ordered CsSnCl$_{1.5}$Br$_{1.5}$ (space group P$\bar{4}$m2) (ε_[100] = +3.6%, uniaxial) was studied in DFT-LDA, where its calculated minimum direct energy gap equals 0.449 eV. In experiments on unstrained CsSnCl1.5Br1.5 (alloy, Pm-3m), the band gap is 2.26 eV (diffuse reflectance).
alpha-dibismuth triselenide was studied in r2SCAN+rVV10, where its calculated minimum direct energy gap equals 0.592 eV. When Bi2Se3 (R-3m) is measured, the band gap is 0.3 eV (rhombohedral, single crystal).
ordered Mg$_{0.375}$Cd$_{0.25}$Zn$_{0.375}$Se (space group Cmm2) was studied in PBE0@PBE, where its calculated minimum direct energy gap equals 3.115 eV.
Within HSEsol, ordered CdSe$_{0.5}$Te$_{0.5}$ (space group R3m) (-3% (0001) biaxial strain) is found to have a calculated minimum direct energy gap of 0.843 eV.
Within HSE, the indium gallium phosphide In$_2$GaP$_3$ (space group Imm2) is found to have a calculated minimum direct energy gap of 1.527 eV.
MoSeTe (space group P$\bar{6}$m2) (under +5.4% shear between [11$\bar{2}$0] and [1$\bar{1}$00]) was studied in r²SCAN, where its calculated minimum direct energy gap equals 0.515 eV.
Li4PCl (space group R-3m) (-1.5% biaxial strain in the (0001) plane) was studied in HSE06@PBE, where its calculated minimum direct energy gap equals 1.451 eV.
Ge2As2Te5 (space group P-3m1) (+1.6% biaxial strain in the (0001) plane, other dimensions held) was studied in rev-vdW-DF2, where its calculated minimum direct energy gap equals 0.378 eV.
ordered Hf$_{0.5}$Ti$_{0.5}$O$_2$ (space group Pmc2$_1$) was studied in revTPSS, where its calculated minimum direct energy gap equals 3.336 eV.
ordered Si$_{0.625}$Ge$_{0.375}$ (space group P$\bar{4}$3m) (ε = -2.25% along [110], all other strain components zero) was studied in r²SCAN, where its calculated minimum direct energy gap equals 0.491 eV.
the indium scandium oxide InScO$_3$ (space group R3c) was studied in GGA-PBEsol, where its calculated minimum direct energy gap equals 2.818 eV.
Within HSE06@PBE, ordered Mg$_{0.5}$Zn$_{0.5}$S$_{0.5}$Se$_{0.5}$ (space group P3m1) (+1.2% (0001) biaxial strain) is found to have a calculated minimum direct energy gap of 2.999 eV.
Within GLLB-SC, ordered Hf$_{0.75}$Zr$_{0.25}$O$_2$ (space group Amm2) (ε_[001] = +3%, uniaxial) is found to have a calculated minimum direct energy gap of 7.730 eV.
ordered Sn$_{0.5}$Si$_{0.5}$O$_2$ (space group Cmmm) was studied in B3LYP, where its calculated minimum direct energy gap equals 4.306 eV.
CuH$_2$N (space group I$\bar{4}$) (at a pressure of 2 GPa) was studied in r²SCAN, where its calculated minimum direct energy gap equals 1.092 eV.
Within HSE, ordered In$_{0.5}$Al$_{0.5}$As$_{0.5}$P$_{0.5}$ (space group Pmm2) is found to have a calculated minimum direct energy gap of 1.905 eV.
tin(IV) oxide (SnO$_2$) (space group P6$_3$mc) (ε$_{biax}$ = +4.5% in the (0001) plane, all other strains zero) was studied in GW (G0W0 from PBE), where its calculated minimum direct energy gap equals 1.776 eV. In the lab, unstrained SnO2 (P42/mnm) shows a band gap of 3.6 eV (300 K, optical).
Within PBE0@PBE, ordered W$_{0.5}$Mo$_{0.5}$S$_{0.5}$Se$_{1.5}$ (space group P3m1) (ε$_{biax}$ = +2% in the (0001) plane, all other strains zero) is found to have a calculated minimum direct energy gap of 2.502 eV.
the tin lead zirconium oxide Sn$_2$PbZrO$_6$ (space group Fm$\bar{3}$m) was studied in HSE06@PBE, where its calculated minimum direct energy gap equals 2.859 eV.
PbSiC2 (space group I-42d) was studied in HSE06@PBE, where its calculated minimum direct energy gap equals 2.195 eV.
A free-standing 2D crystal of ordered Sn$_{0.5}$Ge$_{0.5}$Se$_{0.5}$Te$_{0.5}$ (uniaxial strain of +1.6% in the sheet plane, transverse to the shortest primitive vector) was studied in GGA-PBE, where its calculated minimum direct energy gap equals 0.790 eV.
Ga2InP3 (space group P3m1) (-1.5% biaxial strain in the (0001) plane) was studied in r²SCAN, where its calculated minimum direct energy gap equals 1.473 eV.
double perovskite Cs2AgInF6 (space group Fm-3m) (-3% uniaxial strain along [001]) was studied in HSE06@PBE, where its calculated minimum direct energy gap equals 3.893 eV.
wurtzite boron monophosphide (ε_[11$\bar{2}$0] = -3%, uniaxial) was studied in GGA-PBE, where its calculated minimum direct energy gap equals 2.331 eV. Experiment gives BP (F-43m) a smallest direct gap of 4.25 eV (film, photo- and electroreflectance).
Within r²SCAN, a sheet of InGaSSe is found to have a calculated minimum direct energy gap of 1.757 eV.
the calcium magnesium sulfide CaMgS$_2$ (space group P4/mmm) (constrained to the SrMgS$_2$ lattice) was studied in HSE, where its calculated minimum direct energy gap equals 2.696 eV.
NaZnHF2 (space group Pmmm) (at 5 GPa) was studied in GW (G0W0 from PBE), where its calculated minimum direct energy gap equals 6.806 eV.
clinoenstatite-type magnesium metagermanate was studied in HSE06@PBE, where its calculated minimum direct energy gap equals 4.642 eV. When MgGeO3 (Pbca) is measured, the optical gap is 5.68 eV (polycrystal, 295 K, diffuse reflectance).
strontium aluminum niobate (Sr$_2$AlNbO$_6$) (space group P4/mmm) was studied in PBE+rVV10L, where its calculated minimum direct energy gap equals 1.108 eV.
Within HSE, a sheet of W3S4Se2 is found to have a calculated minimum direct energy gap of 2.419 eV.
Within DFT-LDA, ordered Sn$_{0.25}$Ge$_{0.25}$Si$_{0.5}$O$_2$ (space group P1) is found to have a calculated minimum direct energy gap of 2.946 eV.
Within GGA-PBE, the tantalum niobium vanadium oxide TaNb$_2$VO$_{10}$ (space group P$\bar{4}$) is found to have a calculated minimum direct energy gap of 2.158 eV.